First-principles data

diamond-cubic Ge (No. 227)
functional: PET-OMat-S (machine-learned potential)
mean atomic volume: 24 Å³ per atom
measured: volume 22.63 Å³/atom (298 K, diffraction)

ordered Cd₀.₆Zn₀.₄Te (No. 44)
functional: PBE
mean atomic volume: 33 Å³ per atom

AlB2-type TaB2 (P6/mmm)
functional: r2SCAN
mean atomic volume: 9 Å³ per atom
measured: volume 8.81 Å³/atom (diffraction)

zinc-blende CuCl
functional: r2SCAN
mean atomic volume: 19 Å³ per atom
measured: volume 19.90 Å³/atom (diffraction)

CsSeO4 (I41/amd)
functional: r2SCAN
mean atomic volume: 20 Å³ per atom

ordered Cs₀.₇₅Rb₁.₂₅O (No. 8)
functional: LDA
mean atomic volume: 28 Å³ per atom

ordered Ga₀.₅Al₀.₅As (No. 8)
functional: PBEsol
mean atomic volume: 23 Å³ per atom

LiPS3 (C2/m)
functional: PBE
mean atomic volume: 22 Å³ per atom
measured: volume 20.67 Å³/atom (diffraction)

1T-TiTe₂
functional: r2SCAN+D3(BJ)
mean atomic volume: 27 Å³ per atom
measured: volume 26.76 Å³/atom (diffraction)

MoHfO₅ (No. 26)
functional: MACE-MPA-0 (machine-learned potential)
mean atomic volume: 18 Å³ per atom

Pb₃CaI₈ (No. 164)
functional: PBEsol+D3(BJ)
mean atomic volume: 37 Å³ per atom

ordered AlP₀.₅As₀.₅ (No. 5)
functional: PET-MAD-S 1.6 (machine-learned potential)
mean atomic volume: 22 Å³ per atom

Ta5NbC3N3 (Amm2)
functional: PET-OMAD-S (machine-learned potential)
mean atomic volume: 12 Å³ per atom

rutile VO2 (P42/mnm)
functional: MACE-MPA-0 (machine-learned potential)
remark: doubtful: it relaxed to a cell whose proportions differ from the given one's by over 8%
mean atomic volume: 10 Å³ per atom
measured: volume 9.77 Å³/atom (diffraction)

fluorite-type NiSi₂
functional: LDA
mean atomic volume: 13 Å³ per atom
measured: volume 13.17 Å³/atom (diffraction)

CoIn₂Na₃O₆ (No. 12)
functional: PET-MAD-S 1.6 (machine-learned potential)
mean atomic volume: 11 Å³ per atom

θ-CuAl₂
functional: PBEsol
mean atomic volume: 14 Å³ per atom
measured: volume 14.96 Å³/atom (diffraction)

NiCoAs₂ (No. 164)
functional: PBE
mean atomic volume: 14 Å³ per atom

Sb₂Te₃ (No. 62)
functional: PET-OMat-S+D3(BJ) (machine-learned potential)
mean atomic volume: 32 Å³ per atom
measured: Sb2Te3 (R-3m): volume 31.24 Å³/atom (diffraction)

W₃Ta (No. 65)
functional: PBEsol
mean atomic volume: 16 Å³ per atom

SnAl₂O₅ (No. 63)
functional: PBEsol
mean atomic volume: 11 Å³ per atom

In₂Te₃ (No. 166)
functional: PBE+D3(BJ)
mean atomic volume: 30 Å³ per atom
measured: In2Te3 (F-43m): volume 35.18 Å³/atom (diffraction)

ordered Al₀.₄In₀.₄Ga₀.₂P₀.₆As₀.₄ (No. 6)
functional: PBEsol
mean atomic volume: 23 Å³ per atom

BaSr2O3 (P-3m1)
functional: rigid-ion Morse (force field)
mean atomic volume: 18 Å³ per atom

SnSi (F-43m)
functional: PET-OMat-S (machine-learned potential)
mean atomic volume: 28 Å³ per atom

ordered InSe₀.₇₅S₀.₂₅ (No. 160)
functional: MACE-MPA-0+D3(BJ) (machine-learned potential)
mean atomic volume: 29 Å³ per atom

Ge₂Si (No. 12)
functional: PBEsol
mean atomic volume: 22 Å³ per atom

NiCo₂Cl₅Br (No. 8)
functional: vdW-DF2
mean atomic volume: 23 Å³ per atom

rhombohedral perovskite LaGaO₃
functional: r2SCAN
mean atomic volume: 12 Å³ per atom
measured: volume 11.91 Å³/atom (diffraction)

Ru2CoNi (Pmmm)
functional: SevenNet-l3i5 (machine-learned potential)
mean atomic volume: 12 Å³ per atom

Cs₂SBr₃I₃ (No. 160)
functional: PBEsol
mean atomic volume: 36 Å³ per atom

ordered HgSe₀.₅Te₀.₅ (No. 156)
functional: PET-OMAD-S (machine-learned potential)
mean atomic volume: 32 Å³ per atom